At the GW (G₀W₀@PBE) level, LaInTe3 [P3m1, #156] shows a calculated direct band gap of 0.996 eV.
Measurements on unstrained RbH (Fm-3m) find a band gap of 4.91 eV (powder, optical transmission). According to DFT (PBE), rock-salt RbH [Fm-3m] (-3% biaxial strain in the (001) plane) has a calculated direct band gap of 2.840 eV.
According to mBJ, Sc5AlN6 [C2/m, #12] (+0.75% uniaxial strain along [100]) has a calculated direct band gap of 1.594 eV.
According to DFT (PBEsol), PZT 50/50 [Pmm2, #25] (+1.5% uniaxial strain along [100]) has a calculated direct band gap of 2.310 eV.